{"compound": "Zr6CuGa", "space_group": "Pm-3, no. 200", "method": "r2SCAN meta-GGA", "calculated density [g/cc]": 6.945, "average nearest-neighbor distance [Å]": 2.790, "lattice constant a [Å]": 5.460, "⟨dNN⟩ (Cu site, 12-fold coordination) [Å]": 3.046}
{"compound": "SrAuSb", "space_group": "P6_3/mmc, no. 194", "measured": "a = 4.672, c = 8.696 Å (diffraction)", "method": "r2SCAN meta-GGA", "calculated density [g/cc]": 7.952, "average nearest-neighbor distance [Å]": 2.984, "lattice constant a [Å]": 4.720, "length of lattice vector c [Å]": 8.796, "⟨dNN⟩ (Sb site, 3-fold coordination) [Å]": 2.725}
{"compound": "Ni3SbSn2", "space_group": "P6/mmm, no. 191", "method": "r2SCAN meta-GGA", "calculated density [g/cc]": 8.648, "average nearest-neighbor distance [Å]": 2.620, "lattice constant a [Å]": 5.286, "length of lattice vector c [Å]": 4.247, "⟨dNN⟩ (Sb site, 6-fold coordination) [Å]": 2.643}
{"compound": "AlGa11", "space_group": "Cm, no. 8", "method": "r2SCAN meta-GGA", "calculated density [g/cc]": 5.043, "average nearest-neighbor distance [Å]": 2.528, "lattice constant a [Å]": 12.16, "unit-cell parameter b [Å]": 6.978, "length of lattice vector c [Å]": 7.419, "lattice parameter β (conventional cell) [deg]": 123.9}